{"formula": "AuAg2RbS2", "sg": "C2/c", "xc": "MACE-MPA-0 (machine-learned potential)", "GH [GPa]": 4.47, "modulus of elasticity (Hill average) [GPa]": 11.81, "highest Gamma-point phonon wavenumber of the calculated cell [cm⁻¹]": 358.0, "ΔE relative to the C2/m ordered structure (67% unlike pairs) [meV atom⁻¹]": -0.552, "Poisson's ratio (Voigt–Reuss–Hill average)": 0.321, "polycrystalline longitudinal elastic wave velocity vl [km s⁻¹]": 1.835}
{"formula": "MoNi3", "sg": "Pmmn", "case": "+1.6% biaxial strain in the (001) plane", "xc": "EAM (force field)", "cell volume per atom [Å³ per atom]": 12.0, "experiment": "unstrained MoNi3 (Pmmn): volume 11.90 Å³/atom (diffraction)"}